Computed values

compound  space group  case  method  remark  result  experimental value
alpha-NiS  P63/mmc  -  PBE  -  mean density of states in a window of roughly ±0.2 eV centred on EF 0.618 states/eV per atom; average band velocity magnitude at EF 3.583 10⁵ m/s  -
CaSO4  F-43m  +1% uniaxial deformation along [111]  PBEsol+D3(BJ)  -  total energy per atom referenced to zero strain 0.139 meV per atom; σ_uniaxial (tensile > 0) 0.181 GPa  -
MnFe2NiB2  Fmm2  shear strain of +1.8% between the [100] and [010] directions  r2SCAN  -  mean density of states in a window of roughly ±0.2 eV centred on EF 0.550 states/eV per atom; spin polarisation in the vicinity of the Fermi level -10.71 %; largest local spin magnetic moment μ_spin 2.567 Bohr magnetons  -
FeGa2Se4  P-42m  -  PBEsol  not the ground state  heat of formation -0.40 eV per atom  -
Fe2PtPdNi4  Pmmm  -  PET-OMat-S (machine-learned potential)  -  bulk modulus K 167 GPa  -
W2Mo2S7Se  Cm  (100) in-plane biaxial strain of +1.2%  GFN1-xTB (tight binding)  -  calculated direct gap Eg,dir 1.312 eV  -
HfZr3Si8  Amm2  -  PBE  -  heat of formation -0.64 eV per atom  -
cubic perovskite PbZrO3  -  -  PBE  -  bulk modulus K 156 GPa  PbZrO3 (orthorhombic (I), Pbam): bulk modulus = 154 GPa (K0' fixed at 4, Birch-Murnaghan fit, X-ray diffraction)
Al3PAs2  P3m1  shear strain of +4.5% between the [11-20] and [0001] directions  PBE+D3  -  electron effective mass 0.34 m_0  -
PbCdSSe  P-6m2  -  PBE+D3(BJ)  -  cell volume per atom 32.4 Å³ per atom  -
Pb3Ti2ZrO9  P4/mmm  -  r2SCAN  -  calculated direct gap Eg,dir 1.978 eV  -
Sc4CuAgAl2  P4/mmm  (001) in-plane biaxial strain of -2%  LDA  -  unit-cell edge length a 4.571 angstrom; c 6.858 angstrom; D_calc 4.695 g/cm³; avg. NN distance rNN 2.839 angstrom; distance from silver to the closest atom in its first coordination shell 2.896 angstrom; distance from silver to the furthest atom in its first coordination sphere 2.896 angstrom  -
face-centered cubic Co  -  -  r2SCAN  -  Debye temperature from elastic constants 521.7 K  Debye temperature = 410 K (cubic)
SnCuS2  P4mm  -  rev-vdW-DF2  -  cell volume per atom 20.2 Å³ per atom  -
CoNiB  Fmmm  (100) in-plane biaxial strain of -1.2%  PBEsol  -  mean density of states in a window of roughly ±0.2 eV centred on EF 0.795 states/eV per atom; spin polarisation in the vicinity of the Fermi level -18.02 %; largest local spin magnetic moment μ_spin 0.550 Bohr magnetons; total energy per atom referenced to zero strain 4.287 meV per atom; mean in-plane stress (negative in compression) -6.896 GPa  -
In2GaAlO6  R3  -  PBEsol  -  calculated band-gap energy 2.04 eV  -
BaSrZrGeO6  F-43m  -  MACE-MPA-0 (machine-learned potential)  -  heat of formation -2.88 eV per atom  -
Cs5RbBr6  P2/m  -0.8% uniaxial deformation along [100]  PBE  -  unit-cell edge length a 9.675 angstrom; unit-cell parameter b 4.364 angstrom; c 12.38 angstrom; D_calc 4.116 g/cm³; avg. NN distance rNN 3.735 angstrom; distance from bromine to the closest atom in its first coordination shell 3.697 angstrom  -
SnSi4C5  P3m1  -  GFN1-xTB (tight binding)  -  second-order elastic constant C13 82.60 GPa; second-order elastic constant C33 419.6 GPa; second-order elastic constant C44 93.28 GPa  -
Mn  Fm-3m  -  PET-OMat-S (machine-learned potential)  -  polycrystalline longitudinal elastic wave velocity vl 4.367 km s⁻¹; aggregate shear-wave velocity VS 2.720 km s⁻¹; Debye temperature from elastic constants 399.1 K  Mn (A12, I-43m): transverse speed of sound = 3280 m/s; Mn (I-43m): longitudinal speed of sound = 5.56 km/s (298 K); Mn (cubic): Debye temperature = 410 K (293 K, calorimetric)
TiSiO4  Pmma  -  PBE  -  D_calc 1.863 g/cm³; avg. NN distance rNN 1.687 angstrom; unit-cell edge length a 5.480 angstrom; unit-cell parameter b 5.676 angstrom; c 8.019 angstrom; ⟨d⟩ from the Ti site to its 4 NNs 1.807 angstrom  -
MoSe2  -  2D slab, uniaxial strain of +1.2% in the sheet plane, transverse to the shortest primitive vector  GFN1-xTB (tight binding)  -  electron effective mass 0.59 m_0  -
ZrPtS4  P2/m  -  LAK  -  electron effective mass 0.46 m_0  -
SiO2  Cc  -1.2% uniaxial strain along [010]  r2SCAN  doubtful  reciprocal of the direction-averaged inverse hole effective mass 2.339 m_0  -
SrPb  Cmcm  -  r2SCAN  -  mean density of states in a window of roughly ±0.2 eV centred on EF 0.359 states/eV per atom; average band velocity magnitude at EF 5.146 10⁵ m/s  -
MoGa2  P6_3/mmc  -  vdW-DF  doubtful: it includes the strain energy of another functional's geometry  heat of formation 0.45 eV per atom  -
L12 AuCu3  Pm-3m  +2.25% shear strain between [110] and [001]  PBEsol  -  mean density of states in a window of roughly ±0.2 eV centred on EF 0.280 states/eV per atom; average band velocity magnitude at EF 8.411 10⁵ m/s; total energy per atom referenced to zero strain 1.518 meV per atom; stress in shear 1.738 GPa  -
LaYSe3  P3m1  -  PBEsol  -  calculated band-gap energy 1.51 eV  -
sillimanite (Al2SiO5)  Pnma  -  PBEsol  -  unit-cell edge length a 7.694 angstrom; unit-cell parameter b 5.790 angstrom; c 7.518 angstrom; D_calc 3.214 g/cm³; avg. NN distance rNN 1.685 angstrom; distance from silicon to the closest atom in its first coordination shell 1.588 angstrom  a = 7.681, b = 5.777, c = 7.488 Å (298 K, diffraction, on the paper's own axes), density = 3.25 g/cm³ (fibrolite (sillimanite))
TaNbRu5Rh  Pmm2  -  AM05  -  cell volume per atom 14.2 Å³ per atom  -
MgSc2SnO6  Imm2  -  r2SCAN  -  reciprocal of the direction-averaged inverse hole effective mass 1.294 m_0  -
Sr2ScTaO6  P4/mmm  shear strain of +5.4% between the [110] and [001] directions  PBE  doubtful  reciprocal of the direction-averaged inverse hole effective mass 1.501 m_0  -